Calculated properties

Be2AsI (P3m1) was studied in DFT (LDA), where its volume equals 21 Å³/atom.

GeSi3Ta2 (Amm2, no. 38) was studied in DFT-PBEsol, where its DOS near EF (about ±0.2 eV) equals 0.279 states/eV per atom.

intermetallic EuAu3Al7 (R-3c, no. 167) was studied in PBE+U, where its unit cell dimension a equals 8.152 Å and its cell length c equals 21.49 Å.

intermetallic LiMg2 (P-6m2, no. 187) was studied in MEAM (force field), where its G_VRH equals 9.17 GPa, its Hill Young's modulus EH equals 24.52 GPa and its total-energy difference E − E_P-3m1 equals -5.57 meV/atom.

CNTi4 (I-4m2, no. 119) (-1% uniaxial strain along [100]) was studied in DFT (LDA), where its DOS near EF (about ±0.2 eV) equals 0.513 states/eV per atom, its strain energy per atom equals 1.586 meV/atom and its σ (uniaxial, tension positive) equals -4.188 GPa.

zinc-blende InSb (F-43m) (-1% uniaxial strain along [110]) was studied in MACE-MPA-0 (machine-learned potential), where its volume equals 36 Å³/atom. When unstrained InSb (F-43m) is measured, the volume is 33.98 Å³/atom (diffraction).

Mo4S4Se3Te (Pm, no. 6) was studied in GFN1-xTB (tight binding) (remark: doubtful: it relaxed to a cell whose proportions differ from the given one's by over 8%), where its volume equals 19 Å³/atom.

Within DFT-PBE, Ag2BrCl (Imma, no. 74) (+2.4% biaxial strain in the (001) plane) is found to have a longest center-to-vertex distance in the Ag coordination polyhedron of 2.956 Å and an εzz (z normal to the (001) plane) of -3.187 %.

O6Sb2ScTi (Pmm2, no. 25) was studied in DFT-PBEsol, where its volume equals 13 Å³/atom.

the hafnium zirconium oxide HfZr3O8 (C222, no. 21) (+2.25% biaxial strain in the (001) plane) was studied in DFT-r2SCAN (remark: doubtful), where its directional harmonic mean hole mass ⟨1/mh*⟩⁻¹ equals 2.183 m_0.

the hafnium sulfide HfS3 (P21/m, no. 11) (-2% uniaxial strain along [001]) was studied in HSE06@PBE, where its calculated lowest direct band-gap energy E_dir equals 2.005 eV. When HfS3 (monoclinic ZrSe3-type, P21/m) is measured, the smallest direct gap is 2.3 eV (nanostructure, UV-vis-NIR absorption).

Within DFT-r2SCAN, the tungsten oxide WO3 (Pm-3m, no. 221) (+1% biaxial strain in the (001) plane, other dimensions held) is found to have a lowest zone-centre optic mode frequency (negative when imaginary) of -321.4 cm-1.